Computed values

## HfWNbN3 (Imm2), at 16 GPa
PET-OMat-S (machine-learned potential) results
average volume per atom: 10.6 Å³ per atom

## K₄SnS₄ (P4̄3m, #215), -1.5% biaxial strain parallel to (001)
PBEsol+D3(BJ) results
average volume per atom: 27.3 Å³ per atom

## VTiCN (P4/mmm, #123), +2% uniaxial deformation along [001]
PET-OMAD-S (machine-learned potential) results
average volume per atom: 9.2 Å³ per atom

## LiCuO₂ (R3̄m, #166)
PBEsol results
remark: not the ground state
average volume per atom: 8.6 Å³ per atom

## Ru3C (Cmcm), at 6 GPa
PBE results
average volume per atom: 11.6 Å³ per atom

## proustite (silver thioarsenite), -2.4% biaxial strain parallel to (0001)
PET-OMAD-S (machine-learned potential) results
average volume per atom: 20.3 Å³ per atom
expt.: unstrained Ag3AsS3 (R3c): volume 20.83 Å³/atom (35 K, diffraction)

## hexagonal cadmium selenide, -1% uniaxial deformation along [0001]
Stillinger-Weber (force field) results
average volume per atom: 27.5 Å³ per atom
expt.: unstrained CdSe (P63mc): volume 28.05 Å³/atom (diffraction)

## Cs₄InNbBr₁₂ (R3̄m, #166), +0.8% uniaxial deformation along [112̄0]
PET-MAD-S 1.6 (machine-learned potential) results
average volume per atom: 36.0 Å³ per atom

## Nb₄MoCN₄ (R3m, #160), at a pressure of 7.5 GPa
PBE results
average volume per atom: 10.5 Å³ per atom

## Bi₂Te (P4/nmm, #129), at a pressure of 0.5 GPa
PBE+D3(BJ) results
average volume per atom: 29.7 Å³ per atom

## ψ-Au₃In₂, +2.4% biaxial strain parallel to (0001)
PBE results
average volume per atom: 22.7 Å³ per atom

## TiTa2Nb2N5 (R3m)
PBE results
average volume per atom: 10.6 Å³ per atom

## WC-type molybdenum phosphide, +1.2% biaxial strain parallel to (0001)
PBEsol results
average volume per atom: 14.4 Å³ per atom
expt.: unstrained MoP (P-6m2): volume 14.35 Å³/atom (diffraction)

## zinc-blende cadmium oxide, -1% biaxial strain parallel to (110)
LDA results
average volume per atom: 15.7 Å³ per atom
expt.: unstrained CdO (Fm-3m): volume 12.94 Å³/atom (diffraction)

## rock-salt TiN (Fm-3m)
WC results
average volume per atom: 9.4 Å³ per atom
expt.: volume 9.51 Å³/atom (diffraction)

## MnFe₂Co (Imm2, #44)
PBE results
average volume per atom: 11.4 Å³ per atom

## PbSi4C7 (P-6), at 2 GPa
PBE+D3(BJ) results
average volume per atom: 12.8 Å³ per atom

## MnCoNi₆ (R3̄m, #166)
MEAM (force field) results
average volume per atom: 11.2 Å³ per atom

## rutile GeO2 (P42/mnm), -2% biaxial strain in the (001) plane
CHGNet 0.3.0 (machine-learned potential) results
average volume per atom: 9.5 Å³ per atom
expt.: unstrained GeO2 (P42/mnm): volume 9.21 Å³/atom (diffraction)

## zinc oxide
PBE+D3(BJ) results
average volume per atom: 12.1 Å³ per atom
expt.: volume 11.80 Å³/atom (diffraction)

## Ba2AgO6I (Fm-3m)
PBEsol results
average volume per atom: 14.9 Å³ per atom

## KCuCl₂ (P4/mmm, #123)
SevenNet-l3i5 (machine-learned potential) results
average volume per atom: 24.2 Å³ per atom

## Pd₃Cd₇ (Im3̄m, #229)
PET-OMat-S (machine-learned potential) results
average volume per atom: 21.8 Å³ per atom

## TiSiC₂ (P6₃mc, #186)
PBE results
average volume per atom: 11.8 Å³ per atom

## tetragonal calcium peroxide (I4/mmm, #139)
r2SCAN+rVV10 results
average volume per atom: 11.8 Å³ per atom

## Li₂Cd₂NAs (R3m, #160), at a pressure of 15 GPa
PBE results
average volume per atom: 14.5 Å³ per atom

## Ru₄SiPb (P6̄m2, #187)
SevenNet-l3i5 (machine-learned potential) results
average volume per atom: 15.2 Å³ per atom

## ZrTaN2 (P-3m1)
PET-OMat-S (machine-learned potential) results
average volume per atom: 11.8 Å³ per atom

## Ti3Rh5 (Pbam)
r2SCAN results
average volume per atom: 14.4 Å³ per atom
expt.: volume 14.24 Å³/atom (diffraction)

## Cd₂PF (R3̄m, #166), at a pressure of 5 GPa
PET-OMat-S (machine-learned potential) results
average volume per atom: 16.1 Å³ per atom

## CsCl-type cesium iodide, at a pressure of 8 GPa
CHGNet 0.3.0 (machine-learned potential) results
average volume per atom: 36.8 Å³ per atom
expt.: CsI (Pm-3m) at ambient pressure: volume 47.62 Å³/atom (diffraction)

## YAl₃O₆ (R3, #146)
PBEsol results
average volume per atom: 9.6 Å³ per atom